Calculated properties

According to DFT-PBEsol, PbFBr in P4/nmm, no. 129 has a calculated E$_g$ (direct) of 2.464 eV.

At the PET-OMat-S (machine-learned potential) level, intermetallic Pt$_2$Fe$_7$ in P-31m, no. 162 shows a formation energy per atom of 0.01 eV per atom.

At the DFT (r2SCAN) level, the calcium nickel aluminum silicide CaNiAlSi$_2$ in I-4m2, no. 119 shows a D(E) averaged from about 0.2 eV below to about 0.2 eV above E$_F$ of 0.236 states/eV per atom.

At the PBEsol+D4 level, K$_2$CaH$_3$F in Immm, no. 71 shows a harmonic average of the effective mass of holes over crystal directions of 1.541 m₀, a shear modulus (VRH average) of 17.03 GPa, a Hill-averaged Young's modulus of 41.93 GPa, a VRH Poisson's ratio of 0.231 and a longitudinal sound speed in the polycrystalline material of 5.229 km/s.

According to DFT-PBEsol, the beryllium zinc telluride Be$_3$ZnTe$_4$ in P-43m, no. 215 has a static dielectric constant ε$_0$ of 9.4.

According to r2SCAN+rVV10, Cu$_3$AsS$_4$ in I-42m, no. 121 (uniaxial [100] strain of +3%) has a D(E) averaged from about 0.2 eV below to about 0.2 eV above E$_F$ of 0.083 states/eV per atom, a ΔE vs. the undeformed cell of 3.092 meV atom⁻¹ and a uniaxial stress σ (positive in tension) of 1.858 GPa.

According to rSCAN, intermetallic ZrWNb$_2$ in Fm-3m, no. 225 has a D(E) averaged from about 0.2 eV below to about 0.2 eV above E$_F$ of 1.344 states/eV per atom and an average v$_F$ of 4.957 10⁵ m/s.

At the DFT (r2SCAN) level, InB$_3$N$_4$ in Cm, no. 8 (-0.5% equibiaxial strain in (001)) shows a ΔE vs. the undeformed cell of 0.839 meV atom⁻¹ and an avg. in-plane stress (+ = tension) of -2.757 GPa.

At the PBEsol on HSE06 bands+SOC level, NiAs-type magnesium selenide shows a mean mobility of electrons over crystal directions at 300 K of 126.2 cm² V⁻¹ s⁻¹, a μ$_e$ in the basal plane at 300 K of 115.4 cm² V⁻¹ s⁻¹, an electron mobility along the c axis at 300 K of 147.9 cm² V⁻¹ s⁻¹, an orientation-averaged mobility of holes at 300 K of 19.94 cm² V⁻¹ s⁻¹, a hole mobility within the (001) plane at 300 K of 24.68 cm² V⁻¹ s⁻¹ and a hole mobility μ$_h$ along [001] at 300 K of 10.45 cm² V⁻¹ s⁻¹.

According to BEEF-vdW, ordered Ta$_{0.75}$Nb$_{0.25}$S$_2$ in R-3m, no. 166 has a formation energy per atom of -1.07 eV per atom.

At the HSE03 level, the strontium gold indium germanide SrAuIn$_2$Ge in I4mm, no. 107 (uniaxial [110] strain of -0.5%) shows a D(E) averaged from about 0.2 eV below to about 0.2 eV above E$_F$ of 0.228 states/eV per atom, a ΔE vs. the undeformed cell of 0.153 meV atom⁻¹ and a uniaxial stress σ (positive in tension) of -0.388 GPa.

At the MACE-MPA-0+D3(BJ) (machine-learned potential) level, ordered Sn$_{0.75}$Ge$_{0.25}$S$_{0.5}$Se$_{1.5}$ in P3m1, no. 156 (+0.8% equibiaxial strain in (0001)) shows a frequency of the lowest Γ-point optical mode (negative values denote imaginary frequencies) of 15.00 cm^-1.

According to PET-MAD-S 1.6 (machine-learned potential), intermetallic TiAgGa in P4/nmm, no. 129 (remark: without LO-TO splitting) has a highest-frequency Γ mode without LO–TO splitting of 236 cm^-1.

At the DFT-PBEsol level, MgMoN2 in P63/mmc shows a frequency of the lowest Γ-point optical mode (negative values denote imaginary frequencies) of 122.5 cm^-1, a κ$_l$,avg (300 K) of 55.23 W/(m·K), a phonon thermal conductivity perpendicular to the c-axis at 300 K of 68.26 W/(m·K), a lattice thermal conductivity parallel to c (300 K) of 29.16 W/(m·K) and a directionally averaged lattice thermal conductivity at 300 K without isotope scattering of 67.89 W/(m·K).

According to sX-LDA, M'-YTaO4 in P2/c (+4.5% shear strain between [010] and [100]) has a calculated energy gap of 5.37 eV. When YTaO4 (P2/c) is measured, the optical gap is 5.1 eV (at an unstated temperature, from absorption and luminescence, on a powder).

According to r2SCAN+D3(BJ), HfSSe in P3m1, no. 156 (-3% equibiaxial strain in (0001)) has an average volume per atom of 22.5 A^3/atom.

At the PET-OMAD-S (machine-learned potential) level, intermetallic VPd in Pmma, no. 51 (remark: without LO-TO splitting) shows a highest-frequency Γ mode without LO–TO splitting of 250 cm^-1.

According to DFT-PBEsol, the scandium zirconium phosphide ScZrP$_2$ in P4/mmm, no. 123 has a C$_{13}$ of 40.25 GPa, a C$_{33}$ of 300.8 GPa, a C$_{44}$ of 52.87 GPa, a direction-averaged ω$_p$ of 5.303 eV, a ħω_p,ab of 5.207 eV and an ω$_p$ ∥ c of 5.490 eV.

According to GFN1-xTB (tight binding), zinc-blende beryllium selenide in F-43m, no. 216 (+1.6% equibiaxial strain in (110)) has an average volume per atom of 17.5 A^3/atom.

According to MACE-MPA-0 (machine-learned potential), silver indium selenide in R-3m, no. 166 (-0.75% equibiaxial strain in (11-20)) (remark: without LO-TO splitting) has a highest-frequency Γ mode without LO–TO splitting of 145 cm^-1. Experimentally, unstrained AgInSe2 (I-42d) has a highest zone-centre phonon of 219 cm⁻¹ (single crystal, polarised far-infrared reflectivity at room temperature).

At the DFT (r2SCAN) level, Pd6CuAu2Zn3 in Cmmm (at 5 GPa) shows an average volume per atom of 14.2 A^3/atom.

At the DFT-PBEsol level, the beryllium mercury sulfide BeHg$_3$S$_4$ in P-43m, no. 215 shows a bulk modulus K of 68 GPa.

At the DFT (r2SCAN) level, ordered Sn$_{0.25}$Si$_{0.75}$ in P-4m2, no. 115 shows an average volume per atom of 23.4 A^3/atom.

At the DFT (r2SCAN) level, the rubidium zinc aluminum sulfide RbZn$_2$AlS$_4$ in I-42m, no. 121 (remark: without LO-TO splitting) shows a highest-frequency Γ mode without LO–TO splitting of 460 cm^-1.